{"formula": "wurtzite MgTe", "sg": "P63mc", "case": "Y dopant on a Mg site, 1 out of 24", "xc": "DD-r²SCANH", "remark": "doubtful: the k-mesh, or the interpolation on it, may be too coarse", "theoretical widest gap near the Fermi level [eV]": 3.479, "largest spin moment on one atom [μB]": 0.030, "observed": "undoped MgTe (β, wurtzite, P63mc): band gap = 3.49 eV (direct)"}
{"formula": "SnGe7Se7Te", "sg": "Pmm2", "case": "neutral Se vacancy (site 4 of 5), 32-atom cell, from the pure elements", "xc": "PET-OMAD-S (machine-learned potential)", "remark": "doubtful: the cells may differ in a second way, such as a distortion that only some of them made, so their differences needn't come from the stated change", "formation energy [eV]": 1.55}
{"formula": "Sc3Si2", "sg": "P4/mbm", "case": "neutral Sc-site vacancy (4-fold site), supercell size: 30 atoms, chemical potential limit: Sc-rich", "xc": "DFT-HSE06", "remark": "doubtful: it includes the strain energy of another functional's geometry", "formation energy [eV]": 2.67}
{"formula": "enargite-type Cu3PS4", "case": "Mn dopant on a Cu site (site 1 of 2), 1 out of 12", "xc": "DFT-PBEsol", "substitution energy [eV]": 0.59}
{"formula": "YFe4Sn6", "case": "(001) slab, roughly 9 angstroms thick, using the ordered phase's crystallographic axes, outermost tin atoms replaced by lead", "xc": "HISS", "theoretical band gap [eV]": 0.00}
{"formula": "GaTaO4(001) surface", "sg": "C2/m", "case": "slab thickness = 12.8 Å", "xc": "SOGGA", "theoretical band gap [eV]": 3.61, "observed": "bulk GaTaO4 (P2/c): band gap = 4.61 eV (powder, diffuse reflectance)"}
{"formula": "Ca2Pd4InSn(10-10) surface", "sg": "P-3m1", "case": "slab thickness = 11.8 Å", "xc": "DFT-r2SCAN", "mean distance to the nearest neighbour [Å]": 2.746, "distance between the film's outermost nuclei [Å]": 10.17, "shortest distance between two atoms [Å]": 2.638}
{"formula": "CoPt3", "sg": "Pm-3m", "case": "Au dopant on a Pt site, 1 out of 24", "xc": "MVS", "remark": "doubtful", "net spin moment of the cell [μB]": 30.06}
{"formula": "TaVGe", "sg": "Pnma", "xc": "DFT-PBEsol", "density of states within about 0.4 eV of the Fermi level [states/eV per atom]": 0.472, "shear modulus (Hill average) [GPa]": 107.1, "Young's modulus (Hill average) [GPa]": 274.6, "Poisson's ratio (Hill average)": 0.282}
{"formula": "Au2CuIn", "sg": "I-4m2", "case": "Hg dopant on an In site, 1 out of 9", "xc": "PET-OMat-S (machine-learned potential)", "substitution energy [eV]": 0.68}
{"formula": "Hf2AlN", "sg": "R-3m", "case": "neutral native Al interstitial, 28-atom simulation cell, with respect to the elemental phases", "xc": "DFT-HSE06", "remark": "doubtful: it includes the strain energy of another functional's geometry", "formation energy [eV]": 2.57}
{"formula": "CsLiHgTe2", "sg": "I-4m2", "case": "Au dopant on a Hg site, 1 out of 5", "xc": "TASK", "theoretical widest gap near the Fermi level [eV]": 1.547, "theoretical gap between filled and empty levels [eV]": 0.000}
{"formula": "MgCdHf2Ti2O10", "sg": "Cm", "xc": "MACE-MPA-0 (machine-learned potential)", "volume [Å³/atom]": 13.2}
{"formula": "TaSiP", "case": "(100) slab, roughly 8 angstroms thick, using the ordered phase's crystallographic axes, outermost tantalum atoms replaced by niobium", "xc": "DFT-PBEsol", "work function [eV]": 4.67}
{"formula": "Zr2Fe2In", "sg": "P4/mbm", "case": "Na substituting for Zr, 1 in 12", "xc": "PBEsol+DMFT", "largest lasting moment of a d shell in the paramagnet [μB]": 1.580, "largest instantaneous moment of a d shell [μB]": 2.209}
{"formula": "Ga4SnSb2Te", "sg": "I-42m", "xc": "SG4", "theoretical gap between filled and empty levels [eV]": 0.028}
{"formula": "Au3SnSb2", "sg": "Fmmm", "xc": "optB88-vdW", "theoretical band gap [eV]": 0.00}
{"formula": "KBaSb", "sg": "P63/mmc", "xc": "DFT (LDA)", "theoretical gap between filled and empty levels [eV]": 0.188}
{"formula": "Pd3InSn(100) surface", "sg": "C2/m", "case": "slab thickness = 19.4 Å", "xc": "DFT-HSE06", "density of states within about 0.2 eV of the Fermi level [states/eV per atom]": 0.266}
{"formula": "Y2NiAl4Si2", "sg": "I4/mmm", "xc": "DFT-r2SCAN", "formation energy [eV/atom]": -0.66}
{"formula": "Zr5Sn3Si", "sg": "P63/mcm", "xc": "HSE12", "density of states within about 0.4 eV of the Fermi level [states/eV per atom]": 0.414}
{"formula": "Ag4SnBi", "sg": "F-43m", "case": "neutral Sn-site vacancy, 24-atom host supercell", "xc": "DFT-r2SCAN", "density of states within about 0.4 eV of the Fermi level [states/eV per atom]": 0.335}
{"formula": "Sr3Al2Sn4(010) surface", "sg": "C2/m", "case": "slab thickness = 9.1 Å", "xc": "DFT-PBEsol", "surface energy [J/m2]": 0.76}
{"formula": "ScRuGa5", "sg": "P4/mmm", "case": "neutral Sc-site vacancy, 28-atom simulation cell, with respect to the elemental phases", "xc": "DFT-PBEsol", "formation energy [eV]": 2.84}